Simulation summary

Ba2HfTiO6 (Fm-3m), (210) surface / DFT-r2SCAN / surface formation energy 1.29 J/m2
400 °C-annealed GaAs with an AlAs content of 35% and zinc doping of 10^18.4 cm⁻³ (growth conditions: 675 °C, anion share 0.6, 10^−1 bar hydrogen) / our DFT code (r2SCAN) (remark: in holes, at the solubility limit) / log10 of the maximum achievable doping in cm⁻³ 20.22
Ge₅O₈F₄ (P2/m) / DFT-HSE06 / theoretical direct gap E_g^dir 4.25 eV
Tl₂AlTeI₃ (P1̄) / G0W0 from r2SCAN / quasi-particle gap from single-shot GW 3.01 eV
M'-YTaO4 (P2/c) / DD-r2SCANH with spin-orbit coupling / theoretical bandgap 6.63 eV; vs experimental value: optical gap 5.1 eV (at an unstated temperature, from absorption and luminescence, on a powder)
antiperovskite Lu3InN (Pm-3m) / DFT-PBE / total magnetic moment per atom 0.00 μ_B/atom
BaSi₇N₁₀ (Pc) / DFT-r2SCAN / ρ 3.69 g/cc / energy above the convex hull of competing phases -23 meV per atom / cohesive energy 5.93 eV/atom
Y₂Rh₃Ge (R3̄m) / r2SCAN+rVV10 / average volume per atom 17.5 Å³/atom
F-Si-CH₂-Si(O)-NH₂ dimer structure at a strain of −1% / Quantum ESPRESSO (PBE, equivalent core) / Si 2p core-level shift of the left atom 1.50 eV / Si 2p CLS (right atom) 1.50 eV
SrAl2GeO6 (P-1) / DFT-r2SCAN / total magnetic moment per atom 0.00 μ_B/atom
MgPd2Ga2Sn (R3m) / DFT (LDA) / average volume per atom 18.3 Å³/atom
NaBa₂MoO₆ (R3m) / r2SCAN+U (remark: the magnetic order is undecided) / largest atom-resolved magnetic moment 0.32 μB / magnetization 0.08 T / absolute value of the spin polarization at E_F 100 % / energy gain of the FM state over the most stable alternative spin configuration 1 meV per magnetic atom
trirutile magnesium tantalate, ion: H, by: interstitial, directions: 1 / r2SCAN (on a learned potential's structures, which DFT didn't relax again where its forces were small, with any size correction from that potential's own relaxations) / H interstitial migration barrier 0.78 eV
NaScGe₂O₆ (C2/c) / DFT-r2SCAN / ρ 4.13 g/cc / energy above the convex hull of competing phases -29 meV per atom / cohesive energy 5.42 eV/atom
La2O2Te (I4/mmm), (001) surface / DFT-r2SCAN / surface formation energy 0.70 J/m2
SrSn3S4 (Cm) / DFT-r2SCAN / average volume per atom 26.2 Å³/atom